First-principles data

Crystal, Space group, Case, Functional, Remark, Result, experiment
ScRu2Co, P4/mmm, -, vdW-DF2, -, E_form -0.16 eV atom⁻¹, -
GeSiO4, Cmmm, constrained to the SnSiO4 lattice, GW (G0W0@r2SCAN), -, theoretical E_gap 3.69 eV, -
MoCo3Si4, R3, -0.5% biaxial strain in the (0001) plane, PET-OMat-S (machine-learned potential), -, volume per atom 12.0 Å³ per atom, -
Ga4GeSb2Se, I-42m, -, LDA, -, volume per atom 25.4 Å³ per atom, -
SrPb2SnTe3S, Pm, "uniaxially strained by +2% along [100], zero transverse strain", HSE06, -, electron band mass 0.35 m_e, -
In2CO, R-3m, "biaxial ε_∥ = -0.8%, (0001) plane", PET-MAD-S 1.6 (machine-learned potential), -, volume per atom 14.6 Å³ per atom, -
Sc2CoIn8, P4/mmm, -, SG4, -, lowest zone-centre optic mode frequency (negative when imaginary) 54.50 cm⁻¹, -
PdAu3Sn6, P3m1, "biaxial ε_∥ = -0.8%, (0001) plane", r2SCAN+rVV10, "doubtful: the average over energy may be far from the value at the Fermi level itself, and can even change the other way", average DOS within approximately ±0.2 eV of the Fermi level 0.396 states/eV per atom, -
PbBeZn2Te4, P3m1, -, BEEF-vdW, -, volume per atom 32.0 Å³ per atom, -
NbWFe2Co8, P-4m2, "biaxial ε_∥ = +2.25%, (100) plane", r²SCAN, -, average DOS within approximately ±0.4 eV of the Fermi level 1.044 states/eV per atom; spin polarisation of the electronic states near the Fermi level -49.54 %; maximum local spin moment 2.966 Bohr magnetons, -
Cu4AgAl5, P4/mmm, constrained to the Cu4NiAl5 lattice, PET-OMat-S (machine-learned potential), -, Voigt–Reuss–Hill shear modulus 25.46 GPa; aggregate Young's modulus Y (VRH) 72.45 GPa; c11 167.4 GPa; c12 155.3 GPa; c13 153.4 GPa; c33 155.8 GPa, -
VCrN, P-31m, -, HSE06, -, average DOS within approximately ±0.4 eV of the Fermi level 0.596 states/eV per atom, -
SrGaSiH, P3m1, +2.4% biaxial strain in the (10-10) plane, r²SCAN, -, lowest zone-centre optic mode frequency (negative when imaginary) 117.5 cm⁻¹, -
MAX-phase Zr2InN, -, applied [0001]–[1-100] shear of +6.75%, LDA, -, theoretical E_gap 0.00 eV, -
Ag8In2Sb, C2/m, -, SevenNet-0 (machine-learned potential), -, volume per atom 20.7 Å³ per atom, -
NbCr3Al2C2, P3m1, "(0001) biaxial strain, ε_∥ = -3%, ε_⊥ = 0", PBEsol, -, total energy per atom referenced to zero strain 32.35 meV atom⁻¹; average of the two in-plane principal stresses (tension taken as positive) -15.67 GPa, -
AgCuAuSn, Pmmm, -, r2SCAN+rVV10, -, E_form 0.04 eV atom⁻¹, -
YCuSTe, P21/c, -, r2SCAN-L, -, theoretical E_gap 0.72 eV, -
Sn3Br2I4, P-3m1, at 2 GPa, r2SCAN+rVV10, -, volume per atom 35.3 Å³ per atom, -
NbIrCuAl, F-43m, -, rSCAN, doubtful: the gap is so narrow that the bands may be crossed or inverted, theoretical E_gap 0.10 eV, -
ScNi4Zn, F-43m, -, MACE-MPA-0 (machine-learned potential), without LO-TO splitting, highest optical phonon frequency at Γ 316 cm⁻¹, -
rock-salt indium arsenide, Fm-3m, 2 GPa, r²SCAN, -, volume per atom 22.4 Å³ per atom, InAs (F-43m) at ambient pressure: volume = 27.79 Å³/atom (diffraction)
SrCu2GeSb2, P-3m1, -, PBEsol, -, average DOS within approximately ±0.2 eV of the Fermi level 0.138 states/eV per atom; Voigt–Reuss–Hill shear modulus 19.65 GPa; aggregate Young's modulus Y (VRH) 53.09 GPa; c11 108.3 GPa; c12 65.37 GPa; c13 39.10 GPa, -
LaMg2Si2, P-3m1, -, MS2, -, volume per atom 24.4 Å³ per atom, -